DFT-r2SCAN gives Fe<sub>2</sub>N<sub>4</sub>NiW (#121) a magnetization μ_0M (r2SCAN) of 0.00 T.
DFT-PBE gives BiVO4 (P321) a volume of 23.4 Å³/atom. Experiment gives BiVO4 (Pbcn) a volume of 13.51 Å³/atom (diffraction).
DFT-HSE06 predicts that cesium strontium bromide (CsSrBr<sub>3</sub>) (#127) has a computed energy gap of 5.53 eV.
DFT-r2SCAN predicts that BCr<sub>3</sub>P<sub>2</sub>Ta<sub>3</sub> (#189) has a volume of 12.5 Å³/atom.
DFT-r2SCAN gives Co<sub>2</sub>Se<sub>4</sub>Sn (#111) a ΔH<sub>f</sub> of -0.34 eV per atom.
DFT-HSE06 predicts that arsenic pentoxide (As<sub>2</sub>O<sub>5</sub>) (#15) has a computed E<sub>g</sub>^dir of 3.89 eV.
DFT-r2SCAN gives TiZn (Fd-3m) a volume of 15.8 Å³/atom.
DFT-r2SCAN predicts that CaKMoS<sub>3</sub> (#12) has a volume of 27.2 Å³/atom.
DFT-r2SCAN gives vanadium pentoxide (V<sub>2</sub>O<sub>5</sub>) (#12) a D<sub>calc</sub> of 3.31 g/cm^3, an energy relative to the most stable decomposition products of 45 meV/atom and an E<sub>coh</sub> per atom of 5.79 eV per atom. Experiment gives V2O5 (Pmmn) a cohesive energy of 5.6292 eV per atom (0 K). Experiment gives V2O5 (orthorhombic, Pmmn) a density of 3.36 g/cm³.
LAK gives CsKP<sub>3</sub> (#69) a magnetization M of 0.00 μB/atom.
r2SCAN+U gives Fe<sub>2</sub>O<sub>7</sub>Pb<sub>4</sub> (#12) a magnetization M of 0.00 μB/atom.
DFT-PBE gives Rb2LiAlF6 (Fm-3m) a D<sub>calc</sub> of 3.80 g/cm^3, an energy relative to the most stable decomposition products of 17 meV/atom and an E<sub>coh</sub> per atom of 4.51 eV per atom.
DFT-r2SCAN gives AgAs<sub>3</sub>Li<sub>4</sub>Mn<sub>2</sub> (#44) a ΔH<sub>f</sub> of -0.61 eV per atom.
DFT-r2SCAN predicts that LiAgF3 (Pnma) (bands: r2scan) has a frontier d-band width W of 1.95 eV, a largest hopping integral in the frontier d bands of 0.227 eV, a dimension of the network formed by the dominant hoppings t<sub>ij</sub> of 3 and a variation in orbital energy among the frontier d orbitals of 0.66 eV.
LDA against the same mixture gives Ra2BaPtPo2 (P-3m1) (compare: mixture) an energy above the competing phase assemblage in the local-density approximation of 101 meV/atom.
r2SCAN+U+rVV10 predicts that ordered W<sub>0.5</sub>Mo<sub>0.5</sub>Cl<sub>3</sub> (#149) has a largest local moment of 2.12 Bohr magnetons, a magnetization of 0.00 T and an energy of the lowest non-ferromagnetic order relative to the ferromagnetic state of -31 meV per magnetic atom.
r2SCAN+U gives Br<sub>2</sub>FeI<sub>2</sub>Rb<sub>2</sub> (#3) a ΔH<sub>f</sub> of -1.32 eV per atom.
DFT (LDA) gives Th3Fe (Cmcm) a D<sub>calc</sub> of 12.84 g/cm^3 and a D(E<sub>F</sub>) of 1.12 per eV per atom.
DFT-r2SCAN gives NiS<sub>6</sub>V<sub>3</sub> (#1) (remark: the magnetic order is undecided) a largest local moment of 1.41 Bohr magnetons, a magnetization of 0.21 T and an absolute value of the spin polarization at E<sub>F</sub> of 100 %.
DFT-r2SCAN predicts that Ga<sub>2</sub>Na (#74) has a magnetization M of 0.00 μB/atom.
r2SCAN+rVV10 gives EuLi<sub>2</sub>Pb (#225) a compression modulus of 34 GPa.
r2SCAN+D4 predicts that arsenic oxytrifluoride (AsOF<sub>3</sub>) (#160) has a computed energy gap of 3.66 eV.
DFT-r2SCAN gives ZrCuSiAs-type AsLaOZn a volume of 19.0 Å³/atom.
DFT-r2SCAN predicts that CaGa<sub>2</sub>Mn<sub>2</sub> (#12) has a computed energy gap of 0.00 eV.
DFT-r2SCAN predicts that LaMnZn (#129) has a volume of 23.5 Å³/atom.
DFT-HSE06 gives copper diphosphide (CuP<sub>2</sub>) (#14) a computed E<sub>g</sub>^dir of 1.54 eV.
r2SCAN+rVV10 predicts that GeNa<sub>2</sub>Se<sub>3</sub> (#36) has a volume of 28.3 Å³/atom.
DFT-r2SCAN gives LaLi<sub>2</sub>Mg (#225) a D<sub>calc</sub> of 2.90 g/cm^3, an energy relative to the most stable decomposition products of 83 meV/atom, an E<sub>coh</sub> per atom of 2.18 eV per atom and a D(E<sub>F</sub>) of 1.40 per eV per atom.
DFT-HSE06 gives Cu<sub>2</sub>F<sub>5</sub>H<sub>4</sub>N (#9) a magnetization M of 0.00 μB/atom.
DFT-HSE06 predicts that tetragonal CuO<sub>2</sub>Sr has a computed E<sub>g</sub>^dir of 2.74 eV and a D<sub>calc</sub> of 5.75 g/cm^3. Experiment gives CuO2Sr (Cmcm) a band gap of 1.42 eV (single crystal, 300 K, polarized absorption) and a density of 5.32 g/cm³ (single crystal, X-ray density).
r2SCAN+D3 predicts that SiH<sub>3</sub>F<sub>3</sub>·H<sub>2</sub>O (#4) has a magnetization M of 0.00 μB/atom.
r2SCAN+rVV10 gives BiCl<sub>4</sub>Li (#65) a computed energy gap of 2.80 eV.